GGA-PBE run on LaLi3PSb [P3m1] finished: electron effective mass = 0.35 mₑ
PET-OMAD-S (machine-learned potential) run on Al4AsSb3 [I-42m], (001) in-plane biaxial strain of +2.4%, no out-of-plane cell relaxation finished: strain energy Es = 11.43 meV atom⁻¹, average in-plane stress (tensile positive) = 2.647 GPa
r2SCAN+rVV10 run on Ag2InSn [Cmmm], +2% biaxial strain in the (010) plane (remark: doubtful) finished: D(E) averaged from about 0.2 eV below to about 0.2 eV above EF = 0.307 states/eV per atom
GFN1-xTB (tight binding) run on Al6P5N [P31m] finished: K0 = 72 GPa
GGA-PBEsol run on CuSbSe2 [P3m1] finished: D(E) averaged from about 0.2 eV below to about 0.2 eV above EF = 0.408 states/eV per atom, mean Fermi speed = 4.145 10⁵ m/s
SevenNet-l3i5+D3(BJ) (machine-learned potential) run on BiAl2PO8 [P222] finished: lowest ω_opt(Γ) (< 0 if imaginary) = -102.0 cm-1
HSE06@PBE run on SnGe2Si3N8 [Pm], +1.2% biaxial strain in the (001) plane finished: calculated minimum direct energy gap = 4.017 eV
PBE+D3(BJ) run on YCaNH2 [P-6m2], in the unit cell of CaScNH2 finished: D(E) averaged from about 0.2 eV below to about 0.2 eV above EF = 0.462 states/eV per atom
GGA-PBE run on InAgCs2Cl6 double perovskite [Fm-3m] finished: lowest ω_opt(Γ) (< 0 if imaginary) = 31.65 cm-1
SevenNet-0 (machine-learned potential) run on Fe2PtCo [I4/mmm] finished: c44 = 65.49 GPa, isotropic Poisson ratio (VRH) = 0.407
PW91 run on cobalt nickel silicide (Co3NiSi8) [Pm-3m], -3% (110) biaxial strain (remark: doubtful) finished: D(E) averaged from about 0.4 eV below to about 0.4 eV above EF = 0.281 states/eV per atom
GGA-PBEsol run on cubic RuBaO3, uniaxially strained by -1% along [111] finished: a-axis length = 3.966 Å, mass density = 7.627 g/cm³, average nearest-neighbor distance = 2.145 Å, minimum distance from Ba to its nearest neighbors = 2.792 Å, largest Ba–ligand distance in the first coordination shell = 2.816 Å, ⟨ε⊥⟩ = 0.289 % [expt.: unstrained RuBaO3 (Pm-3m): a = 4.006 Å (powder X-ray diffraction)]
GGA-PBEsol run on Mg2CdZnS4 [P4mm], at 1.5 GPa finished: calculated energy gap = 0.61 eV
rSCAN run on GeSi3O8 [P2/m] (remark: doubtful: it includes the strain energy of another functional's geometry) finished: E_f = -2.65 eV atom⁻¹
LDA run on GaB5N5P [P3m1] (remark: doubtful: it includes the strain energy of another functional's geometry) finished: E_f = -0.57 eV atom⁻¹
GGA-PBE run on hafnium zirconium oxide (HfZrO4) [Pmmn], 4.5 GPa (remark: doubtful) finished: hole conductivity effective mass (directional harmonic mean) = 1.138 mₑ
GGA-PBE run on cesium tin cadmium iodide (Cs2SnCdI6) [P4/m], +1.5% (100) biaxial strain finished: mean atomic volume = 46.8 A^3/atom
GGA-PBE run on GeSi3C3Sn [Pm], uniaxially strained by -0.75% along [001] finished: D(E) averaged from about 0.4 eV below to about 0.4 eV above EF = 0.110 states/eV per atom, strain energy Es = 0.625 meV atom⁻¹, uniaxial stress (tension positive) = -1.694 GPa
GGA-PBEsol run on B20 RuSi, 6 GPa (remark: without LO-TO splitting) finished: highest Γ-point phonon frequency = 462 cm-1
MACE-MPA-0 (machine-learned potential) run on cobalt nickel silicide (CoNiSi4) [P4/nmm] finished: E_f = -0.43 eV atom⁻¹
GGA-PBEsol run on V2O2Te [I4_1md] finished: E_f = -1.42 eV atom⁻¹
GGA-PBEsol run on cubic perovskite MnSrO3 (remark: not the ground state) finished: arithmetic mean of the Voigt and Reuss shear moduli = 113.8 GPa, Hill-averaged Young's modulus = 283.8 GPa, c11 = 327.9 GPa, c12 = 115.8 GPa, c44 = 119.4 GPa, largest local magnetic moment (spin contribution) = 2.603 μB [expt.: ordered moment = 2.6 μB (cubic perovskite, for Mn)]
r2SCAN+rVV10 run on 1T-RhTe2, -2.4% (0001) biaxial strain finished: mean atomic volume = 23.7 A^3/atom [expt.: unstrained RhTe2 (Pa-3): volume = 22.27 Å³/atom (diffraction)]
optB86b-vdW run on Cd2Zn2SeTe3 [C2] finished: calculated minimum direct energy gap = 0.784 eV